Crystal & Space group & System & Functional & Remark & Result & observed \\
\hline
zinc-blende AlP & F-43m & +3.6% uniaxial strain along [110], other dimensions held & DFT (PBE) & - & computed smallest direct gap 2.619 eV & unstrained AlP (zincblende, F-43m): smallest direct gap = 3.62 eV (298 K) \\
NaLiTaNbO6 & R3 & - & DFT (PBE) & doubtful: it includes the strain energy of another functional's geometry & energy of formation -2.6 eV/atom & - \\
SnSi2O6 & C2 & -3% uniaxial strain along [100] & rSCAN & - & computed smallest direct gap 4.184 eV & - \\
CoPtCu & P3m1 & +1.6% biaxial strain in the (0001) plane & DFT (PBEsol) & - & density of states within about 0.2 eV of the Fermi level 0.966 states/eV per atom; mean Fermi velocity 3.522 10⁵ m/s; spin polarisation near the Fermi level -62.30 %; largest spin moment on one atom 1.784 μB; energy relative to the unstrained cell 7.636 meV/atom; mean in-plane stress, positive in tension 6.310 GPa & - \\
Au6SnGe & Pmm2 & -2.4% biaxial strain in the (001) plane & DFT (PBEsol) & doubtful & energy relative to the unstrained cell 6.333 meV/atom & - \\
Sn6SiO8 & P63mc & - & SevenNet-l3i5 (machine-learned potential) & - & volume 19 Å³/atom & volume = 18.77 Å³/atom (diffraction) \\
NaCl-type potassium iodide & - & -0.5% uniaxial strain along [110] & DFT (PBEsol) & - & computed band gap 3.9 eV & unstrained KI (B1 (NaCl-type), Fm-3m): band gap = 6.2 eV \\
MgZnO2 & P3m1 & at 5 GPa & DFT (PBEsol) & - & lowest optical phonon at the zone centre (negative if imaginary) 130.0 cm⁻¹; mean electronic relative permittivity 3.753; long-wavelength refractive index (mean over directions) 1.937 & - \\
CuIn2 & I4/mmm & - & PBE+D3(BJ) & - & lowest optical phonon at the zone centre (negative if imaginary) 52.17 cm⁻¹ & - \\
SnGeSiS6 & Cc & -3% biaxial strain in the (001) plane & PET-OMat-S (machine-learned potential) & - & volume 25 Å³/atom & - \\
rock-salt cesium fluoride & Fm-3m & at 1 GPa & DFT (r2SCAN) & - & computed band gap 6.2 eV & CsF (Fm-3m) at ambient pressure: band gap = 10.0 eV \\
Cu2ScGaO4 & P-3m1 & - & PBE+U & - & computed band gap 1.4 eV & - \\
KRbSn2O3 & R-3m & +1.6% biaxial strain in the (0001) plane & DFT-LDA & - & energy relative to the unstrained cell 3.246 meV/atom; mean in-plane stress, positive in tension 1.721 GPa & - \\
In2AlGaTe6 & P1 & - & MACE-MPA-0 (machine-learned potential) & without LO-TO splitting & top optical phonon 317 cm-1 & - \\
Cs2RbCl3 & I4/mmm & - & DFT (PBE) & - & mean electron mass 0.43 m_e & - \\
MgAl2 & Fd-3m & +1.5% biaxial strain in the (001) plane & MACE-MPA-0 (machine-learned potential) & - & energy relative to the unstrained cell 1.925 meV/atom; mean in-plane stress, positive in tension 1.080 GPa & - \\
H4CuO2Cl2 & C2/m & - & DFT (PBEsol) & not the ground state; doubtful & net moment 0.1 μB/atom & - \\
La2FeAlO6 & P4/mmm & - & DFT (PBEsol) & - & energy of formation -2.9 eV/atom & - \\
In6Se7 & P21/m & +1.6% uniaxial strain along [010] & DFT (PBEsol) & - & volume 25 Å³/atom & unstrained In6Se7 (P21): volume = 25.55 Å³/atom (diffraction) \\
HfTiAg & I4mm & +1% biaxial strain in the (100) plane & revPBE & - & density of states within about 0.2 eV of the Fermi level 0.509 states/eV per atom; mean Fermi velocity 3.986 10⁵ m/s & - \\
WNbSe2Te2 & P3m1 & - & rev-vdW-DF2 & - & energy of formation -0.4 eV/atom & - \\
Sr2HfSnO6 & I4/m & +2% uniaxial strain along [110] & DFT (r2SCAN) & - & volume 14 Å³/atom & - \\
In2GaAlO6 & Cm & -2.4% uniaxial strain along [100] & MACE-MPA-0 (machine-learned potential) & - & energy relative to the unstrained cell 2.046 meV/atom; uniaxial stress, positive in tension -2.245 GPa & - \\
half-Heusler DyPtBi & - & +1.2% biaxial strain in the (001) plane & MACE-MPA-0 (machine-learned potential) & - & energy relative to the unstrained cell 3.586 meV/atom; mean in-plane stress, positive in tension 1.864 GPa & - \\
BaSrZr2O6 & P4/mmm & - & HSE06@PBE & - & computed smallest direct gap 5.444 eV & - \\
lead iron tantalate (Pb2FeTaO6) & P4/mmm & - & DFT (r2SCAN) & not the ground state & density of states within about 0.2 eV of the Fermi level 0.083 states/eV per atom; spin polarisation near the Fermi level -51.27 %; largest spin moment on one atom 3.881 μB & Pb2FeTaO6 (alloy, R3m): ordered moment = 3.08 μB (for Fe, 10 K, neutron powder diffraction) \\
GeSi2 & Cm & - & DFT (PBEsol) & - & volume 21 Å³/atom & - \\
Ge4SSe3 & Pm & - & rev-vdW-DF2 & - & computed smallest direct gap 0.976 eV & - \\
Ag2AuSn & Pm & - & MACE-MPA-0 (machine-learned potential) & - & shear modulus (Hill average) 14.95 GPa; Young's modulus (Hill average) 41.94 GPa & - \\
Fe2PtNi & P2/m & - & DFT (PBE) & - & density of states within about 0.2 eV of the Fermi level 0.889 states/eV per atom; mean Fermi velocity 3.090 10⁵ m/s; spin polarisation near the Fermi level -58.75 %; largest spin moment on one atom 2.813 μB & - \\
TaW & Cmmm & - & DFT (PBEsol) & - & density of states within about 0.2 eV of the Fermi level 0.760 states/eV per atom; mean Fermi velocity 6.293 10⁵ m/s & - \\
tungsten disulfide (WS2) & P63/mmc & +1% biaxial strain in the (0001) plane & CHGNet 0.3.0+D3(BJ) (machine-learned potential) & - & volume 18 Å³/atom & unstrained WS2 (P63/mmc): volume = 17.68 Å³/atom (diffraction) \\